DFT (r2SCAN) run on cubic AlAuTi (space group F-43m, No. 216) finished: formation energy per atom = -0.5 eV/atom
DFT (r2SCAN) run on orthorhombic NiRuTiW (space group Pmmm, No. 47) finished: formation energy per atom = -0.1 eV/atom
LAK run on orthorhombic Al6P5As (space group Pmm2, No. 25) (remark: doubtful: it includes the strain energy of another functional's geometry) finished: formation energy per atom = -0.7 eV/atom
SCAN run on tetragonal NiAuCo (space group I4mm, No. 107) (remark: doubtful: it includes the strain energy of another functional's geometry) finished: formation energy per atom = 0.1 eV/atom
DFT (PBEsol) run on monoclinic AlGa2In2As2P3 (space group Cm, No. 8) finished: formation energy per atom = -0.3 eV/atom
DFT (r2SCAN) run on SrHgSi (space group P63/mmc) finished: formation energy per atom = -0.5 eV/atom
RPA@r2SCAN run on cubic NbZr3N4 (space group Pm-3m, No. 221) finished: formation energy per atom = -1.6 eV/atom
MS-PBEl run on orthorhombic NiPdGeSi (space group Pmn21, No. 31) (remark: doubtful: it includes the strain energy of another functional's geometry) finished: formation energy per atom = -0.4 eV/atom
PET-OMAD-S (machine-learned potential) run on tetragonal InZr2 (space group I4/mmm, No. 139) finished: formation energy per atom = -0.3 eV/atom
DFT (r2SCAN) run on tetragonal RhWTi2 (space group P4/mmm, No. 123) finished: formation energy per atom = -0.5 eV/atom
optB86b-vdW run on orthorhombic Na6TePo2 (space group Immm, No. 71) (remark: doubtful: it includes the strain energy of another functional's geometry) finished: formation energy per atom = -0.8 eV/atom
hybrid DFT (HSE06) run on cubic InNb6Ta (space group Pm-3, No. 200) (remark: doubtful: it includes the strain energy of another functional's geometry) finished: formation energy per atom = -0.1 eV/atom
DFT (PBEsol) run on SnPbAuBr7 (space group P1) finished: formation energy per atom = -0.7 eV/atom
WC run on tetragonal Sn2Au2La (space group I4/mmm, No. 139) finished: formation energy per atom = -0.6 eV/atom
DFT (r2SCAN) run on cubic BaSi2 (space group P4332, No. 212) finished: formation energy per atom = -0.4 eV/atom [experiment: BaSi2 (Pnma): formation enthalpy = -140 kJ/mol, or -0.484 eV/atom (powder, Knudsen effusion vapour pressures)]
r2SCAN+SOC run on monoclinic AgBaPSe3 (space group P21/m, No. 11) (remark: doubtful: it includes the strain energy of another functional's geometry) finished: formation energy per atom = -0.7 eV/atom
MS0 run on MgSO4 (space group I-4) finished: formation energy per atom = -2.1 eV/atom [experiment: MgSO4 (Cmcm): formation enthalpy = -1284.9 kJ/mol (298 K)]
DFT (r2SCAN) run on Ca6Se3TeS2 (space group C2/m) finished: formation energy per atom = -2.3 eV/atom
DFT (PBEsol) run on tetragonal Ca4PTe2Cl (space group I4/mmm, No. 139) finished: formation energy per atom = -1.6 eV/atom
DFT (PBEsol) run on tetragonal AlOs6Si (space group P4/mmm, No. 123) finished: formation energy per atom = 0.3 eV/atom
optPBE-vdW run on rhombohedral InScRb2Br6 (space group R-3, No. 148) finished: formation energy per atom = -1.8 eV/atom
DFT (r2SCAN) run on Be4Se3O (space group P-43m) finished: formation energy per atom = -1.2 eV/atom
PET-OMAD-S+D3(BJ) (machine-learned potential) run on tetragonal GaTlLi2Se4 (space group I-4, No. 82) finished: formation energy per atom = -0.7 eV/atom
revTPSS run on cubic GaAgSr2 (space group Fm-3m, No. 225) finished: formation energy per atom = -0.2 eV/atom
SCAN run on hexagonal AgZnSr2P2 (space group P-6m2, No. 187) (remark: doubtful: it includes the strain energy of another functional's geometry) finished: formation energy per atom = -0.8 eV/atom
hybrid DFT (HSE06) run on tetragonal VAgBeO4 (space group I-4, No. 82) finished: formation energy per atom = -2.1 eV/atom
PBEsol+D3(BJ) run on tetragonal Mg2SrAs2 (space group I4/mmm, No. 139) finished: formation energy per atom = -0.9 eV/atom
SevenNet-0 (machine-learned potential) run on tetragonal CoAgCuBr4 (space group I-4, No. 82) finished: formation energy per atom = -0.4 eV/atom
DFT (PBEsol) run on monoclinic Mg3AsBr3 (space group Pm, No. 6) finished: formation energy per atom = -1.2 eV/atom
rVV10 run on trigonal Hf3S5Te (space group P31m, No. 157) finished: formation energy per atom = -1.5 eV/atom
DFT (r2SCAN) run on monoclinic HgCd2MgTe4 (space group Pm, No. 6) finished: formation energy per atom = -0.6 eV/atom
r2SCAN+rVV10 run on rhombohedral InLaS2 (space group R3m, No. 160) (remark: doubtful: it includes the strain energy of another functional's geometry) finished: formation energy per atom = -1.6 eV/atom